sanmartinite (ZnWO4); r2SCAN+D4 (remark: without LO-TO splitting); highest zone-center phonon frequency: 906 cm-1; vs expt.: highest zone-centre phonon 906.9 cm⁻¹ (wolframite, 298 K, highest Raman-active mode, Ag; infrared modes not listed, Raman spectroscopy)
InTe-II; r2SCAN+rVV10 (remark: without LO-TO splitting); highest zone-center phonon frequency: 88 cm-1
InP; AM05 (remark: without LO-TO splitting); highest zone-center phonon frequency: 294 cm-1; vs expt.: highest zone-centre phonon 304 cm⁻¹ (at room temperature, by Raman scattering, on a single crystal)
trigonal PtSe2 [P-3m1]; rev-vdW-DF2 (remark: without LO-TO splitting); highest zone-center phonon frequency: 213 cm-1
scheelite LiYF4; rVV10 (remark: without LO-TO splitting); highest zone-center phonon frequency: 472 cm-1; vs expt.: highest zone-centre phonon 447 cm⁻¹ (Raman)
rock-salt KCl [Fm-3m]; DFT (PBEsol) (remark: without LO-TO splitting); highest zone-center phonon frequency: 138 cm-1; vs expt.: highest zone-centre phonon 145.4 cm⁻¹
perovskite KMgF3; B3LYP (remark: without LO-TO splitting); highest zone-center phonon frequency: 432 cm-1; vs expt.: highest zone-centre phonon 457 cm⁻¹ (at room temperature, by far-infrared reflectivity, on a single crystal)
Mg3Al2Si3O12 garnet; r2SCAN+rVV10 (remark: without LO-TO splitting); highest zone-center phonon frequency: 1072 cm-1
trigonal Rb2ZrF6 [P-3m1]; r2SCAN+D4 (remark: without LO-TO splitting); highest zone-center phonon frequency: 579 cm-1
LiV3O8 [P21/m]; r2SCAN, harmonic (remark: without LO-TO splitting); highest zone-center phonon frequency: 1063 cm-1
monoclinic KPb2Cl5 [P21/c]; r2SCAN+D3 (remark: it relaxed far from the starting structure; without LO-TO splitting); highest zone-center phonon frequency: 220 cm-1
portlandite (Ca(OH)2); vdW-DF3-opt2 (remark: without LO-TO splitting); highest zone-center phonon frequency: 3625 cm-1; vs expt.: highest zone-centre phonon 3645 cm⁻¹ (brucite type, powder, infrared spectroscopy)
wurtzite CdSe [P63mc]; PBEsol, harmonic, on the crystal relaxed again in that (remark: without LO-TO splitting); highest zone-center phonon frequency: 184 cm-1
tetragonal EuPd2Si2 [I4/mmm]; HSEsol (remark: without LO-TO splitting); highest zone-center phonon frequency: 353 cm-1; vs expt.: highest zone-centre phonon 339 cm⁻¹ (tetragonal ThCr2Si2-type, single crystal, 300 K, Raman scattering)
CoTiO3 [R-3]; optB86b-vdW (remark: without LO-TO splitting); highest zone-center phonon frequency: 646 cm-1; vs expt.: highest zone-centre phonon 693 cm⁻¹ (ilmenite, single crystal, 300 K, polarized Raman scattering)
rhombohedral Sn4As3 [R-3m]; rev-vdW-DF2 (remark: without LO-TO splitting); highest zone-center phonon frequency: 164 cm-1; vs expt.: Sn4As3 (R3m): highest zone-centre phonon 178 cm⁻¹ (single crystal, polarized Raman)
rock-salt MgS [Fm-3m]; OFR2 (remark: without LO-TO splitting); highest zone-center phonon frequency: 249 cm-1; vs expt.: highest zone-centre phonon 240 cm⁻¹ (infrared spectroscopy)
spinel ZnCr2S4; rVV10 (remark: without LO-TO splitting); highest zone-center phonon frequency: 373 cm-1
β-Mg2Si; B3LYP (remark: without LO-TO splitting); highest zone-center phonon frequency: 264 cm-1; vs expt.: highest zone-centre phonon 266.9 cm⁻¹ (300 K, infrared-active TO mode)
GaSb; hybrid DFT (HSE06) (remark: without LO-TO splitting); highest zone-center phonon frequency: 226 cm-1; vs expt.: highest zone-centre phonon 225.6 cm⁻¹ (zinc blende, Raman scattering)
rock-salt SrS [Fm-3m]; r2SCAN+rVV10 (remark: without LO-TO splitting); highest zone-center phonon frequency: 191 cm-1; vs expt.: zone-centre TO phonon 185 cm⁻¹
rocksalt YbS; DFT (r2SCAN) (remark: without LO-TO splitting); highest zone-center phonon frequency: 226 cm-1; vs expt.: zone-centre TO phonon 195 cm⁻¹ (300 K)
B1 LiH; PBE+D3 (remark: without LO-TO splitting); highest zone-center phonon frequency: 682 cm-1; vs expt.: highest zone-centre phonon 590.4 cm⁻¹ (zone-centre TO phonon)
zincblende HgSe [F-43m]; vdW-DF-cx (remark: without LO-TO splitting); highest zone-center phonon frequency: 122 cm-1; vs expt.: highest zone-centre phonon 132 cm⁻¹ (far-infrared reflectivity)